{"formula": "wurtzite GaN", "sg": "P63mc", "case": "(10-10) surface", "experiment": "electron affinity = 4.06 eV ((10-10) face, scanning tunnelling spectroscopy in vacuum); GaN (P63mc): ionisation energy = 7.5 eV (p-type; sum of electron affinity and band gap)", "xc": "r2SCAN+rVV10", "IE (semilocal DFT) [eV]": 6.02, "electron affinity χ from a semilocal functional [eV]": 3.66}
{"formula": "hexagonal LaNdAl₆", "sg": "P6̄m2", "xc": "r2SCAN", "elastic shear modulus [GPa]": 43, "elastic modulus [GPa]": 107}
{"formula": "monoclinic Ca₂TaMoO₆", "sg": "P2₁/c", "xc": "r2SCAN+U", "net magnetization [μB per atom]": 0.00}
{"formula": "rhombohedral RbNdS₂", "sg": "R3̄m", "case": "(101̄4) face", "xc": "r2SCAN", "surface formation energy [J m-2]": 0.39}
{"formula": "orthorhombic MgTa₂O₄", "sg": "Pnnm", "xc": "HSE06", "theoretical band-gap energy [eV]": 2.36}
{"formula": "orthorhombic GeSCl₂", "sg": "Pnna", "xc": "HSE06", "theoretical direct band gap [eV]": 4.29, "theoretical E_g^SOC [eV]": 4.20}
{"formula": "cubic LiCu₇", "sg": "Fm3̄m", "case": "(111) face", "xc": "r2SCAN", "remark": "on the LiCu3 side of (111), O next to Cu and Li, H to Cu", "adsorption energy ΔE_ads of H₂O dissociated into neighboring fragments, calculated with r2SCAN [eV]": -0.85}
{"formula": "SrN2", "sg": "I4/mmm", "xc": "r2SCAN", "volume [A^3/atom]": 15.4}
{"formula": "Y2Be2FeSi2O10", "sg": "P21/c", "xc": "HSE06", "theoretical direct band gap [eV]": 4.06}
{"formula": "monoclinic LiAg₃Mn₂O₆", "sg": "C2/m", "xc": "r2SCAN+U", "E_form [eV atom⁻¹]": -1.40}
{"formula": "rhombohedral Hf₃TiC₄", "sg": "R3̄m", "xc": "r2SCAN", "E_form [eV atom⁻¹]": -1.03}
{"formula": "tetragonal Sc₂TiIr₅B₂", "sg": "P4/mbm", "xc": "r2SCAN", "E_form [eV atom⁻¹]": -0.97}
{"formula": "tetragonal Pr₃Si₆N₁₁", "sg": "P4bm", "case": "(100) face", "xc": "r2SCAN+rVV10", "remark": "4f levels left out", "IE (semilocal DFT) [eV]": 4.84, "electron affinity χ from a semilocal functional [eV]": 1.52}
{"formula": "sulphotsumoite (Bi₃Te₂S)", "xc": "HSE06 with spin-orbit coupling", "HSE06+SOC band gap [eV]": 0.05, "VBM spin splitting (HSE06) [meV]": 0.000, "linear spin-splitting coefficient at the valence band maximum (HSE06) [eV Å]": 0.00, "proportion of Rashba-type spin texture at the VB edge calculated with HSE06 [%]": 0.00, "HSE06 spin-splitting energy ΔE at the CBM [meV]": 0.000, "linear-in-k spin-splitting parameter of the conduction band edge from HSE06 [eV Å]": 0.00}
{"formula": "rhombohedral ZnInAsSe", "sg": "R3m", "case": "Ptᵢ", "xc": "the study of a defect (r2SCAN+rVV10, against HSE06's band edges)", "defect formation energy for a midgap Fermi level, minimized over the allowed atomic chemical potentials [eV]": 2.58, "formation energy of the interstitial with the Fermi level at midgap, referenced to the pure element [eV]": 1.52}
{"formula": "trigonal Cd₅Te₄Se", "sg": "P3m1", "case": "Vac(Se) (q = 0), Se-rich", "xc": "r2SCAN+rVV10", "energy of formation [eV]": 2.97}